Computed values

orthorhombic BiCuSCl2 (Cmcm) by DFT-r2SCAN → density 5.68 g/cm^3, energy relative to competing phases 31 meV atom⁻¹, crystal binding energy relative to isolated atoms 3.08 eV/atom
orthorhombic HfWCo (Imma) by DFT-r2SCAN → density 14.60 g/cm^3, energy relative to competing phases 192 meV atom⁻¹, crystal binding energy relative to isolated atoms 6.43 eV/atom, density of states at the Fermi energy 1.05 per eV per atom
cubic MnNi3N (Pm-3m), transition: Curie by PBE linear response → θ_CW (linear response) 166 K
TlSbO2 (Imma) by HSE06+D3 → magnetic moment per atom 0.00 μB/atom
rhombohedral Cs3In2Cl9 (R-3c) by r²SCAN+rVV10 → magnetic moment per atom 0.00 μB/atom
tetragonal Eu3Y3O2N4 (P4/mmm) by DFT-r2SCAN → volume 15.3 Å³ per atom
orthorhombic Na2(ClO4)F (Ima2) by DFT-r2SCAN → theoretical lowest direct bandgap 6.41 eV
rhombohedral NiScO3 (R3) by r²SCAN+U+rVV10 → magnetic moment per atom 0.20 μB/atom
A15 Zr3Sn by DFT-PBEsol → magnetic moment per atom 0.00 μB/atom
cubic YCuSn (F-43m) by DFT-PBE → magnetic moment per atom 0.00 μB/atom
monoclinic CsCu3Se2 (C2/c) by DFT-HSE06 → theoretical lowest direct bandgap 3.17 eV, density 4.08 g/cm^3, energy relative to competing phases 38 meV atom⁻¹
rhombohedral CaNiO3 (R-3), nonmagnetic calculation by DFT-r2SCAN → volume 11.2 Å³ per atom
orthorhombic KWSbO6 (Cmc2_1) by DFT-HSE06 → theoretical lowest direct bandgap 3.90 eV
ScF3 (Fd-3m) by DFT-r2SCAN → volume 20.1 Å³ per atom; vs observed: ScF3 (Pm-3m): volume 16.15 Å³/atom (300 K, diffraction)
Li2Fe3Ni9BP6 (P-6), double counting: fixed, kelvin: 600 by PBEsol+DMFT at 600 K with a fixed double counting → magnetic-ion contribution to the states at the poorer edge of the DMFT gap (0 if there is no gap or a wide band sets it) 0.0 %
tetragonal K4Fe3Cl12 (I4/m) by r²SCAN+U+rVV10 → density 2.65 g/cm^3
CoIBr (I212121) by PBE0 → theoretical lowest direct bandgap 4.40 eV, density 3.96 g/cm^3
tetragonal Ba2MnAlAsO3 (P4/nmm) by DFT-r2SCAN → density 5.84 g/cm^3, crystal binding energy relative to isolated atoms 5.19 eV/atom
Th2ReOs3 (Cmcm) by DFT-r2SCAN → density 17.58 g/cm^3, crystal binding energy relative to isolated atoms 7.56 eV/atom, density of states at the Fermi energy 0.685 per eV per atom
trigonal MnCuGe (P3m1) by DFT-r2SCAN → magnetic moment per atom 1.33 μB/atom
FeF3 (Pmmm) by r²SCAN+U → magnetic moment per atom 0.00 μB/atom
orthorhombic PbLuO2F (Pnma), compare: mixture by LDA against the same mixture → E(compound) − E(competing-phase mixture) in DFT-LDA 39 meV atom⁻¹
orthorhombic Co3F8 (Cmmm) by r²SCAN+U → magnetic moment per atom 0.45 μB/atom
Cr2Ta4O13 (C2/m) by DFT-PBE → density 6.80 g/cm^3, crystal binding energy relative to isolated atoms 6.85 eV/atom